DFT results

We ran r2SCAN on CuInGeSe₄ (space group #82) (+2% (001) biaxial strain) and found that its volume is 26.1 Å^3/atom.
We ran MACE-MPA-0+D3(BJ) (machine-learned potential) on cotunnite-type barium dibromide and found that its volume is 33.7 Å^3/atom. Experimentally, it has a volume of 33.90 Å³/atom (diffraction).
We ran PBEsol+D3 on Cs₂BaPbCl₆ (space group #123) and found that its volume is 37.5 Å^3/atom.
We ran SevenNet-l3i5 (machine-learned potential) on HfZr₂SiO₈ (space group #115) (under 16 GPa pressure) and found that its volume is 10.1 Å^3/atom.
When Ba₃In₂O₆ (space group #139) (uniaxial [001] strain of +2.4%) is calculated with MACE-MPA-0 (machine-learned potential), the volume is 18.3 Å^3/atom. Experiment gives unstrained Ba3In2O6 (I4/mmm) a volume of 17.33 Å³/atom (diffraction).
When In₂GaAlN₄ (space group #6) (uniaxial [001] strain of -2%) is calculated with PBEsol, the volume is 13.0 Å^3/atom.
We ran PBEsol on HfZr₂CN₂ (space group #44) and found that its volume is 12.0 Å^3/atom.
When copper (space group #225) (uniaxial [111] strain of +3%) is calculated with PBE+rVV10L, the volume is 12.0 Å^3/atom. In experiments on unstrained Cu (Fm-3m), the volume is 11.81 Å³/atom (diffraction).
We ran MACE-MPA-0 (machine-learned potential) on LaScNb2O8 (space group I-4) (-1.5% uniaxial strain along [001]) and found that its volume is 12.9 Å^3/atom.
When Al3SbAs2 (space group P3m1) is calculated with PET-OMat-S+D3(BJ) (machine-learned potential), the volume is 24.8 Å^3/atom.
We ran PBEsol on Cd₆S₅Se (space group #156) (-0.8% (101̄0) biaxial strain) and found that its volume is 25.0 Å^3/atom.
We ran LDA on grattarolaite (Fe₃PO₇) (remark: not the ground state) and found that its volume is 11.4 Å^3/atom. In the lab, Fe3PO7 (R3m) shows a volume of 11.54 Å³/atom (diffraction).
We ran TPSS on SiO2 (space group P6222) (at 2.5 GPa) and found that its volume is 13.7 Å^3/atom. Measurements on SiO2 (P6222) at ambient pressure find a volume of 13.23 Å³/atom (diffraction).
When HfGeSi2O8 (space group Pmmm) is calculated with r2SCAN, the volume is 9.5 Å^3/atom.
When TaAl (space group R-3m) is calculated with EAM (force field) (remark: doubtful: it relaxed to a cell whose proportions differ from the given one's by over 8%), the volume is 17.6 Å^3/atom.
We ran PBE on Ru₄GeSi₃ (space group #4) (under 10 GPa pressure) and found that its volume is 13.0 Å^3/atom.
When FeMnNi₂ (space group #216) is calculated with MACE-MPA-0 (machine-learned potential) (remark: not the ground state), the volume is 11.5 Å^3/atom.
We ran PBE+D3 on SnGeSi2O8 (space group Pmmm) and found that its volume is 9.5 Å^3/atom.
When NaCl-type magnesium telluride (+1% (001) biaxial strain) is calculated with PBEsol, the volume is 26.1 Å^3/atom. In the lab, unstrained MgTe (P63mc) shows a volume of 32.42 Å³/atom (diffraction).
We ran PBEsol on InGaAsSb (space group #160) (+3% (101̄0) biaxial strain) and found that its volume is 29.5 Å^3/atom.
We ran r2SCAN on SnSi₇ (space group #25) and found that its volume is 21.7 Å^3/atom.
When Sc₂BiO₄Cl (space group #123) is calculated with MACE-MPA-0 (machine-learned potential), the volume is 18.0 Å^3/atom.
We ran PBEsol on HfTi₃N₄ (space group #65) (+1% (001) biaxial strain) and found that its volume is 10.0 Å^3/atom.
When InB₂P₃ (space group #187) is calculated with PBE+D3(BJ), the volume is 16.0 Å^3/atom.